First-principles data

We ran GGA-PBE on orthorhombic tridymite (silica) (C222_1) (remark: without LO-TO splitting) and found that its top optical phonon is 1220 cm⁻¹. When SiO2 (P42/mnm) is measured, the highest zone-centre phonon is 966.2 cm⁻¹ (Raman).
We ran PET-MAD-S 1.6 (machine-learned potential) on lanthanum oxide (P-3m1) (under biaxial strain of +2.4% in the (10-10) plane, other dimensions fixed) (remark: without LO-TO splitting) and found that its top optical phonon is 413 cm⁻¹. When unstrained La2O3 (P-3m1) is measured, the highest zone-centre phonon is 408 cm⁻¹ (single crystal, Raman spectroscopy).
When GaBNAs (P-6m2) is calculated with PET-MAD-S 1.6+D3(BJ) (machine-learned potential) (remark: without LO-TO splitting), the top optical phonon is 917 cm⁻¹.
We ran PET-MAD-S 1.6+D3(BJ) (machine-learned potential) on AuAlSSe (Cc) (remark: without LO-TO splitting) and found that its top optical phonon is 440 cm⁻¹.
When CaTiO3 (P4mm) is calculated with MACE-MPA-0+D3(BJ) (machine-learned potential) (remark: doubtful: it relaxed to a cell whose proportions differ from the given one's by over 8%; without LO-TO splitting), the top optical phonon is 662 cm⁻¹.
We ran PET-OMat-S (machine-learned potential) on magnesium plumbide (Fm-3m) (+3% strain along [001], no Poisson relaxation) (remark: without LO-TO splitting) and found that its top optical phonon is 188 cm⁻¹.
We ran PBE+D3(BJ) on Zn3HgS4 (P-4m2) ((001) plane strained biaxially by +2.4%) (remark: without LO-TO splitting) and found that its top optical phonon is 316 cm⁻¹.
We ran PET-MAD-S 1.6 (machine-learned potential) on Cd2Be2SeTe3 (R3m) (remark: without LO-TO splitting) and found that its top optical phonon is 516 cm⁻¹.